Computed values

Task: estimate the SOGGA result for the lanthanum vanadium oxide LaVO$_4$ in Pban.
Answer: cell volume per atom 13.0 Å3/atom
In the lab, LaVO4 (P21/c) shows a volume of 13.91 Å³/atom (diffraction).

Q: What does WC give for intermetallic HfTa$_2$W$_3$ in P$\bar{3}$m1 (in the unit cell of TiTa$_2$W$_3$)?
A: The density of electronic states g(E) within roughly 0.2 eV on either side of the Fermi level is 0.943 states/eV per atom.

Q: What does mBJ give for CsMg4PAs2 in P4/mmm?
A: The conduction-band effective mass is 0.41 m_0.

Task: estimate the vdW-DF result for pseudocubic Si$_3$P$_4$ in P$\bar{4}$3m.
Answer: conduction-band effective mass 0.36 m_0

Task: estimate the r2SCAN result for Hf2SnO6 in P-31m.
Answer: cell volume per atom 12.1 Å3/atom

Q: What does PET-OMAD-S (machine-learned potential) give for BaPtZnGe2 in I-4m2?
A: The formation enthalpy is -0.57 eV atom⁻¹.

Q: What does SOGGA give for intermetallic HfTiNb$_6$ in Cmmm?
A: The cell volume per atom is 17.6 Å3/atom.

Task: estimate the PBEsol result for the barium cobalt silver carbide Ba$_2$CoAgC in P4/mmm.
Answer: elastic tensor component C$_{33}$ 226.4 GPa, elastic tensor component C$_{44}$ 10.41 GPa, ν$_H$ 0.311, longitudinal wave velocity of the polycrystalline aggregate 3.741 km s⁻¹, polycrystalline shear wave velocity 1.957 km s⁻¹ and Debye characteristic temperature from elastic data 226.3 K

Task: estimate the PBEsol result for intermetallic Ti$_2$CoAl$_3$ in P4/mmm (in the unit cell of Mn$_2$CoAl$_3$) (remark: without LO-TO splitting).
Answer: ω$_{max}$(Γ) 476 cm⁻¹

Task: estimate the MACE-MPA-0 (machine-learned potential) result for TaZrCGe in P-6m2.
Answer: cell volume per atom 15.2 Å3/atom

Q: What does LDA give for intermetallic AuInSn in P6$_3$mc?
A: The formation enthalpy is -0.18 eV atom⁻¹.

Q: What does HSE06 give for intermetallic VPd$_2$Cu in P4/mmm?
A: The Debye characteristic temperature from elastic data is 365.7 K.

Q: What does r2SCAN+SOC give for CsYCdI6 in P312?
A: The conduction-band effective mass is 0.79 m_0.

Q: What does SevenNet-l3i5 (machine-learned potential) give for BaCaGe4Se10 in P1?
A: The formation enthalpy is -0.66 eV atom⁻¹.

Task: estimate the PBEsol result for the yttrium scandium platinum antimonide Y$_3$ScPt$_4$Sb$_4$ in P$\bar{4}$3m.
Answer: formation enthalpy -1.22 eV atom⁻¹

Q: What does HSE06 give for GaB3As3Sb in P3m1?
A: The lowest q = 0 optical phonon frequency ν$_{opt}$ (minus sign if imaginary) is 66.40 cm⁻¹.

Task: estimate the PBEsol result for Ca$_3$Ba$_3$SeS$_5$ in Cm.
Answer: cell volume per atom 27.3 Å3/atom

Task: estimate the MACE-MPA-0 (machine-learned potential) result for the cesium potassium hydride CsK$_4$H$_5$ in C2/m.
Answer: formation enthalpy -0.24 eV atom⁻¹

Task: estimate the PBEsol result for intermetallic Ba$_2$ZnCu in P4/mmm.
Answer: cell volume per atom 30.1 Å3/atom

Task: estimate the LDA+SOC result for intermetallic MgIr$_2$Sn$_2$ in P$\bar{3}$m1.
Answer: calculated bandgap energy 0.00 eV

Q: What does r2SCAN give for In2GaAlAsSb3 in Cm, monoclinic?
A: The conduction-band effective mass is 0.04 m_0.

Task: estimate the r2SCAN+D3(BJ) result for the magnesium cadmium oxide Mg$_3$CdO$_4$ in Pmmm (+0.75% strain applied along the [100] axis) (remark: without LO-TO splitting).
Answer: ω$_{max}$(Γ) 594 cm⁻¹

Task: estimate the LDA result for intermetallic Y$_2$PtAg in Fm$\bar{3}$m.
Answer: lowest q = 0 optical phonon frequency ν$_{opt}$ (minus sign if imaginary) 54.06 cm⁻¹

Q: What does B1WC give for Zn$_2$Cd$_2$Se$_3$Te in Pm?
A: The calculated direct gap E$_g$,dir is 1.618 eV.

Q: What does LDA+SOC give for MgCeSn in I4/mmm (+3% biaxial strain in the (100) plane, other dimensions held)?
A: The net spin moment is 0.27 μB/atom.

Task: estimate the HSE06 result for the hafnium telluride Hf$_2$Te in I4/mmm.
Answer: calculated bandgap energy 0.00 eV

Task: estimate the r2SCAN result for Mg$_3$RbKGeP$_4$ in P2 (-1.2% strain applied along the [001] axis).
Answer: calculated bandgap energy 1.14 eV

Q: What does PET-MAD-S 1.6 (machine-learned potential) give for ZnBaOSe in P3m1?
A: The lowest q = 0 optical phonon frequency ν$_{opt}$ (minus sign if imaginary) is 76.77 cm⁻¹, the average κ$_L$ at 300 K is 3.199 W/m-K, the κ$_L$ (⊥ c, 300 K) is 3.458 W/m-K, the c-axis κ$_{lat}$ at 300 K is 2.682 W/m-K and the average lattice thermal conductivity of the isotopically pure crystal at 300 K is 3.227 W/m-K.

Q: What does PBEsol give for VBiO5 in C2/c (-0.75% biaxial strain in the (001) plane)?
A: The cell volume per atom is 15.7 Å3/atom.

Q: What does PBEsol give for Sn$_4$Ge$_2$SeTe$_5$ in P3m1?
A: The formation enthalpy is -0.24 eV atom⁻¹.

Task: estimate the OFR2 result for Ti$_4$Si$_3$GeS$_4$ in I$\bar{4}$2m.
Answer: density of electronic states g(E) within roughly 0.4 eV on either side of the Fermi level 0.255 states/eV per atom

Q: What does PET-OMat-S (machine-learned potential) give for intermetallic Pt$_7$Cu in Fm$\bar{3}$m?
A: The lowest q = 0 optical phonon frequency ν$_{opt}$ (minus sign if imaginary) is 72.57 cm⁻¹.